Calculated properties

formula, symmetry, case, experiment, functional, remark, result
TiAl₄, R-3m, "(11-20)-oriented surface, d_slab = 4.4 Å", -, DFT-r2SCAN, -, work function φ 4.00 eV
TiNbCu4, Amm2, "(110) surface, 3.8 Å film", -, DFT-PBEsol, -, theoretical energy gap 0.00 eV
CdSnMoO₆, P312, "neutral interstitial H atom, 27-atom host supercell", -, PW91, -, net spin magnetisation per cell 0.993 μB; maximum local spin moment 0.295 μB
Mg2TiGeO6, R3, -, -, rigid-ion Morse (force field), -, "arithmetic mean of the Voigt and Reuss shear moduli 84.61 GPa; E_VRH 218.7 GPa; maximum zone-centre phonon frequency ω_max of the modelled cell 830.9 cm-1; E_mix (ref. MgGeO₃ and MgTiO₃, both R-3) 3.220 meV atom⁻¹; Poisson's ratio (Voigt–Reuss–Hill average) 0.292; polycrystalline longitudinal elastic wave velocity v_l 8.191 km/s"
TaRu2Al, P4/mmm, "(110) surface, 4.4 Å film", -, DFT-PBEsol, -, work function φ 4.72 eV
Sc₄AlRu₃, Im-3m, -, -, PET-OMat-S (machine-learned potential), -, bulk modulus 122 GPa
Cr₃Ge₂, P-6m2, "Ge-site Ga (3-fold site), 1/12 substitution", -, DFT-r2SCAN, -, substitution energy E_sub 0.08 eV
HfPtSi, Pnma, "neutral Si monovacancy, vs. pure elements, 24 atoms/cell", -, PET-OMat-S (machine-learned potential), -, formation enthalpy 2.37 eV
SnSi₃, P3m1, -, -, GFN1-xTB (tight binding), -, arithmetic mean of the Voigt and Reuss shear moduli 30.27 GPa; E_VRH 79.89 GPa; stiffness matrix element C11 115.0 GPa; stiffness matrix element C12 48.74 GPa; stiffness matrix element C13 47.11 GPa; stiffness matrix element C33 152.6 GPa
PdNiSi₂, Pmn2₁, "(010)-oriented surface, d_slab = 10.7 Å", -, DFT-PBEsol, -, work function φ 4.81 eV
TaSi, P6₃/mmc, "(0001)-oriented surface, d_slab = 9.8 Å", -, DFT-PBEsol, doubtful, DOS near E_F (about ±0.2 eV) 0.429 states/eV per atom
MoSTe, Cm, "Mo-site vanadium (site 1 of 3), 1/9 substitution", -, DFT (LDA), -, substitution energy E_sub -0.15 eV
Ge3Si3N8, R-3m, "neutral N vacancy (next to 2 Ge and 2 Si), 28-atom cell, from the pure elements", -, MACE-MPA-0 (machine-learned potential), -, formation enthalpy 2.97 eV
TaNbSi₂C₄, P3m1, "Si-site In (site 1 of 2), 1/8 substitution", -, DFT-PBEsol, -, lattice parameter a 3.249 Å; c-axis lattice parameter 10.94 Å; mean distance between the dopant and its 4 nearest neighbours 2.181 Å; volume change per atom 2.673 %
gamma-In₂Se₃, -, -, "band gap = 2.0 eV (γ, approximate)", DFT-PBEsol, -, theoretical largest energy gap near the Fermi level 0.987 eV; theoretical ε(lowest unoccupied) − ε(highest occupied) 0.987 eV
HfW, Cmmm, -, -, DFT-r2SCAN, -, DOS near E_F (about ±0.2 eV) 1.125 states/eV per atom; average Fermi velocity 5.075 10⁵ m/s
NbSeTe, P-6m2, -, -, PBE+D3(BJ), -, lattice parameter a 3.496 Å; c-axis lattice parameter 13.14 Å
Ge₂SSe, P2₁/m, "two-dimensional crystal, 1-layer", "bulk Ge2SSe (alloy, Pnma): band gap = 1.38 eV (polarised absorption and photoreflectance)", DFT (LDA), -, theoretical energy gap 1.22 eV
NiB, Cmcm, "(001)-oriented surface, d_slab = 8.9 Å", -, DFT (LDA), doubtful: it includes the strain energy of another functional's geometry, surface energy 3.01 J/m^2
WRu, R-3m, "(11-20)-oriented surface, d_slab = 5.5 Å", -, DFT-PBEsol, -, surface energy 3.08 J/m^2
ZrCuSi₂, P4/nmm, "(100)-oriented surface, d_slab = 7.4 Å", -, DFT-PBEsol, -, work function φ 4.39 eV
InGaO₃ II, -, "In-site Ge, 16.7% Ge-doped", -, WC, -, theoretical ε(lowest unoccupied) − ε(highest occupied) 0.000 eV
beta-K₂CO₃, C2/c, "neutral C monovacancy, vs. pure elements, 36 atoms/cell", -, DFT-r2SCAN, doubtful, formation enthalpy 7.10 eV
W₂Re, Fmmm, -, -, DFT-PBEsol, -, V/N 15.4 Å³ per atom